DFT results

r2SCAN+rVV10 run on (NF₃)₂·HF [C2] finished: volume = 12.7 Å³/atom
HSE06 run on GdAlTeO₆ [P-31c] finished: calculated minimum vertical gap between the valence and conduction bands = 5.65 eV
r2SCAN run on zinc-blende gallium antimonide finished: volume = 28.8 Å³/atom
r2SCAN+rVV10 run on beryllium telluride [F-43m], temperature: 300 finished: r2SCAN-BTE phonon thermal conductivity at room temperature, maximised over all directions = 83.51 W/m-K, direction-averaged phonon thermal conductivity of the isotopically pure crystal at room temperature from the Boltzmann transport equation with r2SCAN = 169.32 W/m-K, proportion of heat-carrying phonon scattering due to four-phonon interactions in an r2SCAN BTE calculation at room temperature = 10.5 %, r2SCAN BTE mean free path Λ_50 at 50% thermal conductivity accumulation at room temperature = 178.2 nm, lattice thermal conductivity κ_a at room temperature from r2SCAN BTE calculations = 83.51 W/m-K, κ_L along b at room temperature (r2SCAN, phonon BTE) = 83.51 W/m-K
r2SCAN run on Sc₃Al₈Ge [Pmmm], (112) surface plane finished: WF = 4.11 eV
evGW0 from r2SCAN run on w-boron nitride [P6₃mc] finished: minimum direct band gap (evGW0) = 11.01 eV [experimental value: BN (hexagonal layered, P63/mmc): smallest direct gap = 6.36 eV (film, 300 K, photocurrent excitation spectroscopy)]
r2SCANh run on Ga₅Si₂As₅ [P-42₁c] finished: calculated energy band gap = 1.60 eV
HSE06 run on SrMnBiH [P4/nmm] (remark: with a line 89% as strong at 718 cm⁻¹) finished: wavenumber of the most intense infrared band calculated with HSE06 = 766 1/cm
r2SCAN+U run on PbVO3 [P21/m] finished: calculated minimum vertical gap between the valence and conduction bands = 1.56 eV
r2SCAN run on ScMg₃Al₄B₁₆ [P6/mmm], (10-12) surface plane finished: WF = 4.23 eV
r2SCAN run on NaSn₄As₃ [R-3m] finished: density ρ = 5.73 g/cc, energy relative to competing phases = 49 meV/atom, cohesion energy = 3.01 eV atom⁻¹, DOS at the Fermi level = 0.26 per eV per atom
HSE06 run on Al₂SiO₅ [Pnnm], temperature: 300 finished: HSE06 κ_ph(300 K) along the crystallographic c axis from the Peierls–Boltzmann equation = 12.90 W/m-K [experimental value: thermal conductivity = 7.58 W/(m K) (andalusite, 293 K)]
r2SCAN run on Y2Au3Al5 [Cmc21] finished: calculated energy band gap = 0.00 eV
HSE06 run on RaSrCu₄O₈ [Cmmm] finished: volume = 15.4 Å³/atom
PBEsol, with HSE06's band energies run on CuBTe₂ [I-42d], carriers: holes finished: percentage of hole resistivity due to acoustic phonon scattering (rounded to the nearest 5%) = 25 %, HSE06 valence-band density-of-states mass = 0.31 m0
anisotropic Eliashberg theory in r2SCAN run on LaMg4Pd [Pmma] finished: anisotropic Eliashberg Tc with the r2SCAN functional (incl. SOC correction, if any) = 0.6 K